First-principles data

At the PBEsol level, Pd2Pb2SeS [Pc] (2 + 2 superlattice) shows a density of states within about 0.4 eV of the Fermi energy of 0.315 states/eV per atom.
At the EAM (force field) level, PtNi4Fe [Amm2] shows an atomic volume of 11.3 A^3/atom.
At the r2SCAN level, BaSrFeRuO6 [F-43m] (1 + 1 superlattice) (remark: not the ground state) shows an atomic volume of 12.6 A^3/atom.
According to MN15-L, CuPtW [P4/nmm] has a density of states within about 0.4 eV of the Fermi energy of 0.422 states/eV per atom.
According to r2SCAN+D3(BJ), AgTi2Zr2 [Cmmm] (1 + 1 superlattice) has an atomic volume of 19.2 A^3/atom.
According to LDA+SOC, Pt4La [I4/mmm] has a density of states within about 0.4 eV of the Fermi energy of 0.996 states/eV per atom.
According to mBEEF, Ni4MoV [Pmmm] (1 + 1 superlattice) has a theoretical VBM–CBM gap of 0.00 eV.
According to LAK, CeS2 [Fm-3m] has an atomic volume of 24.3 A^3/atom. When CeS2 (Pnma) is measured, the volume is 22.42 Å³/atom (diffraction).
At the LDA level, Sr3Pb3N2Bi2 [P-3m1] (2 + 2 superlattice) shows an atomic volume of 26.4 A^3/atom.
According to r2SCAN, TiIr2Cu [P4/mmm] has a calculated density of 14.96 g/cm3, a ⟨dNN⟩ of 2.656 Å, an a-axis lattice constant of 3.917 Å, a cell length c of 3.587 Å and a mean separation ⟨d⟩ between titanium and its 12 closest neighbors of 2.694 Å.
At the PBEsol level, RuMoSi [P-6m2] shows a theoretical VBM–CBM gap of 0.00 eV.
According to HSE06, Cu6InSn [P4/nmm] (2 + 2 superlattice) has a formation energy of -0.03 eV per atom.
According to r2SCAN+D3(BJ), ZrPtSSe3 [Cm] has a calculated density of 6.794 g/cm3, a ⟨dNN⟩ of 2.511 Å, an a-axis lattice constant of 12.20 Å, a unit-cell parameter b of 3.710 Å, a cell length c of 6.097 Å and an angle between the a and c axes of the conventional cell of 100.4 °.
At the r2SCAN level, Ga4LaCa [F-43m] shows an a-axis lattice constant of 7.964 Å, a calculated density of 6.021 g/cm3, a ⟨dNN⟩ of 2.977 Å and a mean separation ⟨d⟩ between calcium and its 16 closest neighbors of 3.338 Å.
According to PBEsol, HfSb2 [P4/nmm] has a density of states within about 0.4 eV of the Fermi energy of 0.353 states/eV per atom, an arithmetic mean of the Voigt and Reuss shear moduli of 40.76 GPa, an E_VRH of 107.2 GPa, an elastic stiffness constant C11 of 139.3 GPa, an elastic stiffness constant C13 of 49.60 GPa and an elastic stiffness constant C33 of 193.7 GPa.
At the LDA level, Rh2Ca2SiGeN2 [P4mm] (1 + 1 superlattice) shows an atomic volume of 15.4 A^3/atom.
At the rVV10+SOC level, Pb2PtYb [P4/mmm] shows an elastic-constant Debye temperature TD of 136.0 K.
According to r2SCAN+rVV10, Cr2B [I4/mcm] has an atomic volume of 9.2 A^3/atom. Experiment gives it a volume of 9.67 Å³/atom (diffraction).
At the r2SCAN level, Sc2SeSF2 [P2_1/m] (4 + 4 superlattice) shows a formation energy of -2.94 eV per atom.
At the r2SCAN level, YHf2C3 [P-3m1] shows a calculated density of 9.820 g/cm3, a ⟨dNN⟩ of 2.345 Å, an a-axis lattice constant of 3.360 Å, a cell length c of 8.335 Å and a mean separation ⟨d⟩ between carbon and its 6 closest neighbors of 2.389 Å.
According to PET-OMat-S (machine-learned potential), Ga2SSe2 [I4_1md] has an elastic stiffness constant C44 of 16.06 GPa, a Poisson's ratio (Voigt–Reuss–Hill average) of 0.236, a polycrystalline longitudinal sound velocity of 3.595 km s⁻¹, a polycrystalline transverse sound velocity of 2.114 km s⁻¹ and an elastic-constant Debye temperature TD of 227.5 K.
According to r2SCAN, MgAsP [C222] (2 + 2 superlattice) has an electron effective mass m* of 0.19 m_e.
At the PET-OMat-S (machine-learned potential) level, Fe6SiGe [P-4m2] (2 + 2 superlattice) shows an atomic volume of 11.7 A^3/atom.
At the optB88-vdW level, HfZrCu2SnSiP2 [Pmm2] (1 + 1 superlattice) shows a theoretical VBM–CBM gap of 0.00 eV.
At the HSE06 level, CdPb2Se3 [Immm] shows a theoretical VBM–CBM gap of 0.75 eV.
According to PBEsol+DMFT, Fe3Pt4Ni [I4/mmm] has a largest local d moment surviving at long times in the paramagnet of 2.696 μB and a highest instantaneous on-site magnetic moment of the d electrons of 2.882 μB.
According to PBEsol, Ba2Sr2SbBiO [I4mm] (1 + 1 superlattice) has a formation energy of -1.51 eV per atom.
At the SCAN+rVV10 level, Ag2Cd2InGa [Pm] shows a density of states within about 0.4 eV of the Fermi energy of 0.296 states/eV per atom.
According to MS2, W2Pt2AlCu [P4mm] (1 + 1 superlattice) has a density of states within about 0.4 eV of the Fermi energy of 0.567 states/eV per atom.
According to HSE06, SrBaSe4Te2 [P2_1] (2 + 2 superlattice) has a calculated density of 5.727 g/cm3, a ⟨dNN⟩ of 2.769 Å, an a-axis lattice constant of 4.129 Å, a unit-cell parameter b of 7.475 Å, a cell length c of 14.96 Å and an angle between the a and c axes of the conventional cell of 90.01 °.
At the r2SCAN level, Co2NiAl [Fm-3m] shows a magnetic moment per atom of 0.75 μB/atom.
According to LDA, CsNaZn2AsP [P4mm] (1 + 1 superlattice) (remark: doubtful: it includes the strain energy of another functional's geometry) has a formation energy of -0.39 eV per atom.